Computed values

Nb2Re2S7Te (space group Pm, No. 6), under uniaxial strain of +1.5% in the [010] direction, other dimensions fixed | HISS | theoretical direct band gap: 1.606 eV | hole conductivity effective mass (directional harmonic mean): 0.944 m₀
C4H9NO2Se (space group P-1, No. 2), constrained to the C4H9NO2S lattice | r²SCAN+D3(BJ) | theoretical direct band gap: 4.363 eV
Na4TeO5 (space group I4), +1% biaxial strain in the (110) plane | optB88-vdW | theoretical direct band gap: 2.103 eV
NaInGeS4 (space group I-4) | B1WC | theoretical direct band gap: 3.636 eV
C5H13Cl3N2Zn (space group P21) | DD-PBE0 | theoretical direct band gap: 8.749 eV
scandium orthotantalate (ScTaO4) (space group P2_1, No. 4) | hybrid DFT (HSE06) | theoretical direct band gap: 4.703 eV
HgZn5STe3Se2 (space group Pm, No. 6) | TASK | theoretical direct band gap: 1.420 eV
AgCd2AlSe4 (space group Cm, No. 8) | hybrid DFT (HSE06) | theoretical direct band gap: 1.225 eV
VSnIrS6 (space group Cm, No. 8) | HSE06+D3(BJ) | theoretical direct band gap: 1.016 eV
PbLaAgS2Se (space group Cmcm) | evGW@r²SCAN | theoretical direct band gap: 2.566 eV
germanium carbide (GeC) (space group R3m, No. 160) | DFT-PBEsol | theoretical direct band gap: 3.156 eV
lithium metatantalate (LiTaO3) (space group Cmcm, No. 63) | DFT (LDA) | theoretical direct band gap: 3.673 eV [lab value: LiTaO3 (R3c): smallest direct gap = 4.9 eV (298 K)]
mercury(II) selenide (HgSe) (space group P4_2/mnm, No. 136) | mBJ (remark: doubtful: the gap is so narrow that the bands may be crossed or inverted) | theoretical direct band gap: 0.142 eV [lab value: HgSe (F-43m): band gap = 0.0 eV (zero-gap material)]
Ga6AlBN4As4 (space group P1, No. 1), (001) in-plane biaxial strain of +3% | B3LYP | theoretical direct band gap: 0.499 eV
B-type yttrium sesquioxide, (010) in-plane biaxial strain of +4.5% | evGW0@PBEsol | theoretical direct band gap: 5.648 eV [lab value: unstrained Y2O3 (cubic, Ia-3): band gap = 5.6 eV]
Bi4Se3Te3 (space group R3m, No. 160), [11-20] axis strained uniaxially by +0.8% | HSE06+D3 | theoretical direct band gap: 0.629 eV | strain-induced change in total energy: 0.378 meV per atom | stress along the uniaxial loading direction (positive for tension): 0.493 GPa
GaAlPAs (space group Pmm2), +2.25% biaxial strain in the (100) plane, other dimensions held | DD-RSH-CAM | theoretical direct band gap: 2.025 eV
BaTiAs2O8 (space group P-3, No. 147) | DFT-PBEsol | theoretical direct band gap: 2.960 eV
parawollastonite-type cadmium metasilicate, [010] axis strained uniaxially by +1% | HSEsol | theoretical direct band gap: 4.341 eV [lab value: unstrained CdSiO3 (P21/c): band gap = 5.1 eV (powder, 10 K, synchrotron UV-VUV luminescence excitation edge)]
C2Cl4N3P (space group Cmcm, No. 63) | DFT (LDA) | theoretical direct band gap: 3.673 eV
Ga4Si2TeSe (space group I-4, No. 82), P = 2 GPa | hybrid DFT (HSE06) | theoretical direct band gap: 1.482 eV
ScHSSe (space group Cmc21), +3% biaxial strain in the (010) plane, other dimensions held | r²SCAN+D3(BJ) | theoretical direct band gap: 1.806 eV
magnesium tetraboride (MgB4) (space group Pnma, No. 62) | M06-HF | theoretical direct band gap: 4.701 eV
high-temperature hexagonal barium aluminum oxide, (0001) in-plane biaxial strain of +1.2% | DFT-PBEsol | theoretical direct band gap: 4.011 eV [lab value: BaAl2O4 (P63): optical gap = 6.5 eV (roughly, at 10 K, by ultraviolet excitation spectroscopy, on a powder)]
Al3N2As (space group Cmc2_1, No. 36), (001) in-plane biaxial strain of +1.5% | DFT (r2SCAN) | theoretical direct band gap: 2.525 eV
TlAlF6 (space group R-3, No. 148) | SCAN | theoretical direct band gap: 4.067 eV
C10H10Cl4N2Pt (space group C2/m), at 1.5 GPa | HSE06+D3(BJ) | theoretical direct band gap: 2.110 eV
Mg4ZnSSe4 (space group P1, No. 1) | hybrid DFT (HSE06) | theoretical direct band gap: 3.508 eV | hole conductivity effective mass (directional harmonic mean): 0.521 m₀
AlIn2GaP3Sb (space group Pm), -0.8% biaxial strain in the (001) plane | DFT (r2SCAN) | theoretical direct band gap: 0.791 eV
Zr2N2Te (space group Immm, No. 71), (001) in-plane biaxial strain of +3% | hybrid DFT (HSE06) | theoretical direct band gap: 1.181 eV | median optical transition energy: 5.097 eV | strain-induced change in total energy: 26.76 meV per atom | mean in-plane stress σ∥ (positive = tensile): 7.283 GPa
chalcopyrite copper thiogallate, [110] axis strained uniaxially by -3% | PBEsol+D3 | theoretical direct band gap: 0.803 eV [lab value: unstrained CuGaS2 (I-42d): band gap = 2.46 eV (single crystal, 110 K, direct, A transition, E parallel c, stoichiometric yellow crystal, reflection)]
KLuO2 (space group P6_3/mmc, No. 194), P = 5 GPa | PBEsol0 | theoretical direct band gap: 6.310 eV